First-principles data

r²SCAN+rVV10 run on orthorhombic GeS (space group Pnma, No. 62) finished: total magnetic moment per atom = 0.00 Bohr magnetons per atom
DFT (PBE) run on NH4Cl (space group P-43m) finished: calculated density = 1.52 g/cc, formation energy with respect to competing phases = 11 meV atom⁻¹, cohesive energy = 3.24 eV per atom [experiment: NH4Cl (solid, Pm-3m): density = 1.54 g/cm³ (288 to 298 K), cohesive energy = 1779.4 kJ/mol (enthalpy of atomisation at 298.15 K)]
DFT (r2SCAN) run on CdCuCsSe2 (space group I-4m2, No. 119) finished: formation enthalpy = -0.81 eV per atom
r²SCAN+rVV10 run on Zn2CoSe3·8H2O (space group Pmn2_1, No. 31) finished: formation enthalpy = -0.96 eV per atom
DFT (r2SCAN) run on Na2ICl (space group P3m1, No. 156) finished: mean atomic volume = 27.9 A^3/atom
DFT (r2SCAN) run on KGdCuO3 (space group C2/m) (remark: the magnetic order is undecided) finished: total magnetic moment per atom = 0.00 Bohr magnetons per atom
DFT (r2SCAN) run on Cu4Pr2As5 (space group I4/mmm, No. 139) finished: calculated density = 7.28 g/cc, formation energy with respect to competing phases = 13 meV atom⁻¹, density of states at the Fermi energy = 0.30 per eV per atom
hybrid DFT (HSE06) run on Pd3MnK4F12 (space group P-1, No. 2) finished: total magnetic moment per atom = 0.55 Bohr magnetons per atom
DFT (r2SCAN) run on KYbO2 (space group I-42d) finished: total magnetic moment per atom = 0.25 Bohr magnetons per atom [experiment: KYbO2 (R-3m): saturation moment per atom = 0.3675 μB (powder, 0.54 K, pulsed-field magnetization)]
hybrid DFT (HSE06) run on Ba(OCN)I (space group Pnma) finished: calculated E_g^dir = 5.66 eV
DFT (r2SCAN) run on Y2Co3Ni (space group R-3m) finished: total magnetic moment per atom = 0.52 Bohr magnetons per atom
r²SCAN+U run on TeO3 (space group R-3c) finished: calculated density = 6.32 g/cc [experiment: density = 5.07 g/cm³]
r²SCAN+rVV10 run on CoMnSe2 (space group I-42d) finished: formation enthalpy = -0.58 eV per atom
r²SCAN+U run on CrFe3O6 (space group R32, No. 155) finished: calculated density = 5.22 g/cc, formation energy with respect to competing phases = 11 meV atom⁻¹
DFT (r2SCAN) run on AlNiGd (space group P-62m, No. 189) finished: maximum magnetic moment on an individual atom = 7.11 μ_B, magnetization = 1.56 T, spin polarization ratio at the Fermi energy (absolute value) = 5 %, energetic preference for ferromagnetism over the lowest-lying alternative ordering = 0.0 meV per magnetic atom
r²SCAN+rVV10 run on BaSiO3 (space group Pnma, No. 62) finished: modulus of elasticity in shear = 28 GPa, tensile modulus = 72 GPa
DFT (r2SCAN) run on K3P7 (space group R3m, No. 160) finished: total magnetic moment per atom = 0.00 Bohr magnetons per atom
r²SCAN+U+rVV10 run on Li2MoCl4 (space group P4/mcc) finished: maximum magnetic moment on an individual atom = 2.60 μ_B, magnetization = 0.00 T, energetic preference for ferromagnetism over the lowest-lying alternative ordering = -456.3 meV per magnetic atom
DFT (r2SCAN) run on VBaF4 (space group Cmc2_1, No. 36) finished: calculated bandgap = 2.17 eV
DFT (PBE) run on KLaS2 (space group R-3m) finished: formation enthalpy = -1.93 eV per atom
r²SCAN+U run on Co2K5F12 (space group P-1, No. 2) (remark: the magnetic order is undecided) finished: maximum magnetic moment on an individual atom = 0.91 μ_B, magnetization = 0.04 T, energetic preference for ferromagnetism over the lowest-lying alternative ordering = 0.0 meV per magnetic atom
r²SCAN+rVV10 run on WBeCa2N4 (space group C2, No. 5) finished: mean atomic volume = 12.9 A^3/atom
DFT (r2SCAN) run on CsAlTiO4 (space group F-43m) finished: calculated density = 3.25 g/cc, formation energy with respect to competing phases = 30 meV atom⁻¹, cohesive energy = 5.95 eV per atom
DFT (r2SCAN) run on Pt5Rh2B (space group P3m1, No. 156) finished: total magnetic moment per atom = 0.00 Bohr magnetons per atom